Calculated properties

We ran a dielectric-dependent hybrid + SOC on the CaSnO3/PbTiO3 heterojunction (substrate: GdScO3(001)) and found that its band offset VBM(CaSnO3) − VBM(PbTiO3) is -1.89 eV, its computed band gap of CaSnO3 is 4.95 eV and its computed band gap of PbTiO3 is 2.42 eV.

We ran HSE06 + SOC on the Ga0.4375In0.5625As/Al0.625Ga0.375As0.5625Sb0.4375 heterojunction (substrate: In0.375Al0.625As(001)) and found that its band offset CBM(Al0.625Ga0.375As0.5625Sb0.4375) − CBM(In0.5625Ga0.4375As) is 0.967 eV, its band offset VBM(In0.5625Ga0.4375As) − VBM(Al0.625Ga0.375As0.5625Sb0.4375) is -0.0697 eV, its computed band gap of Ga0.4375In0.5625As is 0.625 eV and its computed band gap of Al0.625Ga0.375As0.5625Sb0.4375 is 1.52 eV.

We ran r²SCAN on hexagonal perovskite BaNiO3 and found that its cell volume per atom is 13 A^3/atom. Experiment gives it a volume of 13.20 Å³/atom (diffraction).

When tetragonal MgF2(101) with a hexagonal Ta2GaC(0001) overlayer is calculated with r²SCAN+rVV10 with HSE06 band edges (remark: this method failed a lab check: a barrier's change between two metals on one substrate), the electron injection barrier is 3.09 eV and the hole injection barrier is 6.54 eV.

We ran r²SCAN+rVV10 on a rhombohedral NaErS2(10-14)/cubic ZnS(110) stack and found that its interfacial work of separation is 0.708 J/m^2, its smallest cross-interface atomic separation is 2.43 Å and its interface dipole potential step ΔV is -1.45 eV.

When cubic Ge(100) with a cubic CaSe(100) overlayer is calculated with r²SCAN+rVV10 with HSE06 band edges, the band offset VBM(CaSe) − VBM(Ge) is -1.80 eV and the band offset CBM(CaSe) − CBM(Ge) is 0.377 eV.

When RaLaFe2O5 (Pmma, no. 51) is calculated with r²SCAN, the E_form is -2.5 eV atom⁻¹.

When a B2 NdCd(100)/cubic BaO(100) stack, coincidence cell 2 is calculated with r²SCAN+rVV10 (remark: this method failed a lab check: work of separation), the interfacial work of separation is 0.900 J/m^2.

When Ba3ReN4F (Pnma, no. 62) (non-spin-polarized) is calculated with r²SCAN+rVV10, the cell volume per atom is 19 A^3/atom.

We ran r²SCAN+rVV10 on monolayer ZrSSe stacked on monolayer MoSSe and found that its interfacial binding energy (Eb) is 15.7 meV/Å², its interlayer distance is 3.50 Å and its potential step due to the interface dipole is 0.0906 eV.

We ran r²SCAN+rVV10 on P63/mmc Ru(10-10) on I4mm Pb2ZrTiO6(110) [perovskite (100)] and found that its smallest cross-interface atomic separation is 2.10 Å and its interface dipole potential step ΔV is 0.601 eV.

When SnSe(100) [Pnma] with a rhombohedral Al2O3(01-12) overlayer, coincidence cell 2 is calculated with r²SCAN+rVV10 with HSE06 band edges, the band offset VBM(Al2O3) − VBM(SnSe) is -3.62 eV and the band offset CBM(Al2O3) − CBM(SnSe) is 3.59 eV.

We ran r²SCAN+rVV10 on a cubic BaF2(110)/zircon-type ZrSiO4(100) stack and found that its interfacial work of separation is 0.968 J/m^2, its smallest cross-interface atomic separation is 2.09 Å and its interface dipole potential step ΔV is -2.34 eV.

We ran r²SCAN+rVV10 on P213 PtAl(110) on F-43m BAs(110) and found that its smallest cross-interface atomic separation is 2.15 Å and its interface dipole potential step ΔV is -0.438 eV.

We ran r²SCAN+rVV10 on a cubic Si(111)/orthorhombic ScAlN2(010) [wurtzite (10-10)] stack and found that its interfacial work of separation is 2.31 J/m^2, its smallest cross-interface atomic separation is 1.80 Å and its interface dipole potential step ΔV is 2.98 eV.

When a cubic AcH2(111)/B1 MgO(100) stack is calculated with r²SCAN+rVV10 (remark: this method failed a lab check: work of separation), the interfacial work of separation is 0.555 J/m^2.

When PdHf3O8 (P2) is calculated with GGA-PBEsol, the cell volume per atom is 12 A^3/atom.

We ran r²SCAN on the Ta2N3F(010) surface (Amm2, no. 38) and found that its surface energy is 0.3 J/m^2.

We ran HSE06 + SOC on ZnO/Cd0.25Zn0.75O on Cd0.125Zn0.875O(0001) (remark: this method failed a lab check: barrier for holes) and found that its band offset VBM(ZnO) − VBM(Cd0.25Zn0.75O) is -0.0948 eV.

When a cubic AlAs(110)/cubic CdS(110) stack is calculated with r²SCAN+rVV10, the interfacial work of separation is 1.62 J/m^2, the smallest cross-interface atomic separation is 2.30 Å and the interface dipole potential step ΔV is 0.118 eV.

We ran r²SCAN+rVV10 on a cubic NdSe(100)/orthorhombic ZnSb(010) stack and found that its smallest cross-interface atomic separation is 2.66 Å and its interface dipole potential step ΔV is -1.29 eV.

We ran r²SCAN+rVV10 with HSE06 band edges on B1 MgO(100) with a cubic TiC(100) overlayer, coincidence cell 2 (remark: this method failed a lab check: a barrier's change between two metals on one substrate) and found that its electron injection barrier is 4.25 eV and its hole injection barrier is 2.45 eV.

When a body-centered cubic Li(100)/L12 NbRh3(100) stack is calculated with r²SCAN+rVV10, the interfacial work of separation is 2.77 J/m^2, the smallest cross-interface atomic separation is 2.52 Å and the interfacial contact potential is -1.54 eV.

When β-TeO3(01-12) with an orthorhombic ZnSiN2(010) overlayer is calculated with r²SCAN+rVV10 with HSE06 band edges, the band offset VBM(ZnSiN2) − VBM(TeO3) is 1.05 eV and the band offset CBM(ZnSiN2) − CBM(TeO3) is 2.78 eV.